Computed values

1. gamma-TeO₂ (P2₁2₁2₁), -1.2% uniaxial strain along [100]: r²SCAN lowest Γ-point phonon frequency excluding acoustic modes (imaginary reported as negative) 55.92 cm⁻¹, average electronic part of the relative permittivity 4.613, long-wavelength refractive index n_∞ averaged over polarisation directions 2.148 [experiment: unstrained TeO2 (alpha, tetragonal paratellurite, P41212): electronic permittivity = 5.38 (single crystal, along c, 300 K, FT-IR reflectance); unstrained TeO2 (phase not stated): refractive index = 2.26 (at 633 nm, circularly polarised light)]
2. AlGaSb₂ (P3m1): M08-HX calculated lowest direct bandgap 3.161 eV
3. AgBPbO₄ (I4̄): MACE-MPA-0 (machine-learned potential) cell volume per atom 14.6 Å^3/atom
4. AuW (Cmme): GGA-PBEsol lowest Γ-point phonon frequency excluding acoustic modes (imaginary reported as negative) -39.86 cm⁻¹
5. GaAlN2 (Pmm2): vdW-DF-cx (remark: doubtful: it includes the strain energy of another functional's geometry) ΔH_f -1.09 eV atom⁻¹
6. ZrAgIn (P63/mmc): SevenNet-l3i5 (machine-learned potential) cell volume per atom 20.7 Å^3/atom
7. ZrMoSi2 (Pmm2): GGA-PBEsol ρ_calc 6.288 g cm⁻³, mean NN distance 2.627 Å, a-axis lattice constant 3.186 Å, cell parameter along the b axis 4.076 Å, c-axis lattice parameter 4.947 Å, average distance from the Zr site to its 12 nearest neighbors 2.896 Å
8. CsSbSTe (R3m): PBEsol+D3(BJ) CBM effective mass 0.16 m_e
9. TiCdCu₂S₄ (I4̄2m), -1.5% uniaxial strain along [100]: GGA-PBEsol cell volume per atom 19.5 Å^3/atom
10. PbO₂ (Pnnm): GGA-PBEsol a-axis lattice constant 4.984 Å, cell parameter along the b axis 5.008 Å, c-axis lattice parameter 3.410 Å, ρ_calc 9.334 g cm⁻³, mean NN distance 2.174 Å, shortest interatomic distance involving Pb 2.174 Å [experiment: PbO2 (P42/mnm): density = 9.643 g/cm³ (293 K)]
11. SnPb₂ZnTe₄ (P2/m): SevenNet-l3i5 (machine-learned potential) lowest Γ-point phonon frequency excluding acoustic modes (imaginary reported as negative) -46.63 cm⁻¹
12. Ga2Al2PAs3 (Fmm2), +0.75% biaxial strain in the (001) plane: r2SCAN+D4 ε(0) 11.4
13. Al₂Cu₂SeS₃ (C2), -1% uniaxial strain along [010]: LDA cell volume per atom 18.3 Å^3/atom
14. AlAgO₂ (P6₃/mmc), -0.75% biaxial strain in the (11-20) plane: GGA-PBEsol ε(0) 10.7
15. V₆N (P3̄1m), on the lattice of Ti6N: HSE12s calculated band gap E_g 0.00 eV
16. Zn₂Pd₂Ca (I4/mmm): PET-OMat-S (machine-learned potential) (remark: without LO-TO splitting) top zone-centre optical mode 183 cm⁻¹
17. Cd₂ZnSTe₂ (I4̄m2): LDA ΔH_f -0.46 eV atom⁻¹
18. TiHf₂CN₂ (I4/mmm): GGA-PBEsol ΔH_f -1.61 eV atom⁻¹
19. Ni₃Ti₄ (P6/mmm): SCAN near-Fermi-level density of states (DOS, window half-width ≈ 0.2 eV) 0.962 states/eV per atom
20. SnCr₂ (I4/mmm): r²SCAN (remark: without LO-TO splitting) top zone-centre optical mode 344 cm⁻¹
21. Ti₂Zr₂AsSb (I4mm): GGA-PBEsol lowest Γ-point phonon frequency excluding acoustic modes (imaginary reported as negative) 100.9 cm⁻¹
22. AlAsO₄ (Cmcm): PET-OMAD-S (machine-learned potential) lowest Γ-point phonon frequency excluding acoustic modes (imaginary reported as negative) 154.1 cm⁻¹, direction-averaged lattice contribution to the thermal conductivity at 300 K 17.60 W m-1 K-1, κ_l,avg (300 K, no isotope scattering) 17.61 W m-1 K-1
23. SrP₄ (P2₁/c): r²SCAN harmonic mean of the directional hole effective masses 0.455 m_e
24. SrB₂PtO₆ (R3̄), at 2 GPa: GGA-PBEsol (remark: without LO-TO splitting) top zone-centre optical mode 1275 cm⁻¹